- trirutile O6Ta2Zn: DFT (LDA) static permittivity 36.8; vs experiment: O6Ta2Zn (Pbcn): static permittivity 38 (ceramic, microwave frequency)
- tetragonal Rh2SnTi in I4/mmm: DFT-PBEsol volume 15.3 Å³/atom
- 1T-NiTe2 in P-3m1: PBE+D3 (remark: D3 may have made this false) net moment 0.00 μB/atom
- perovskite BaS3Zr in Pnma, on the r2SCAN+rVV10 structure: DFT (r2SCAN) (remark: of the electrons alone, at long wavelengths) refractive index 2.87, birefringence 0.0229
- orthorhombic C2CoLu in Amm2: r²SCANh volume 11.2 Å³/atom
- C15 Mo2Zr in Fd-3m: DFT-PBE lattice constant a 7.609 Å; vs experiment: a = 7.6 Å (C15)
- Ba4Au3Ge20 in Pm-3n: BLYP energy of formation -0.30 eV/atom
- rock-salt NbC in Fm-3m: revPBE isotropic shear modulus 200 GPa, isotropic Young's modulus 490 GPa, isotropic Poisson's ratio 0.222, elastic constant C11 642 GPa, elastic constant C12 120 GPa, elastic constant C13 120 GPa; vs experiment: shear modulus 198 GPa (room-temperature experiment of Brown et al. 1966), Young's modulus 580 GPa, Poisson's ratio 0.22 (experiment of Brown et al. 1966), C11 620 GPa (rock salt, single crystal), C12 200 GPa (rock salt, single crystal)
- alpha-Cl9Cs3Sb2 in P321: LAK lattice constant a 7.586 Å, lattice constant c 9.344 Å; vs experiment: a = 7.633, c = 9.345 Å (diffraction)
- goslarite (ZnSO4·7H2O): SCAN bulk modulus 28 GPa
- TiNiSb in F-43m: BEEF-vdW calculated band gap 0.00 eV
- hexagonal Cu2La in P6/mmm: r²SCANh volume 20.8 Å³/atom; vs experiment: volume 20.81 Å³/atom (diffraction)
- xenotime ErO4P: r²SCANh highest phonon at Γ with LO-TO splitting 1211 cm⁻¹
- argyrodite-type Ag8S6Si in Pna2_1: vdW-DF3-opt2 (remark: it relaxed far from the starting structure) energy of formation -0.22 eV/atom
- monoclinic BaS2Sn in P2_1/c, on the r2SCAN+rVV10 structure: HISS calculated band gap 2.58 eV; vs experiment: band gap 2.4 eV (monoclinic)
- monoclinic Ca3O9Si2Zr in P2_1/c: HSEsol electronic permittivity 3.02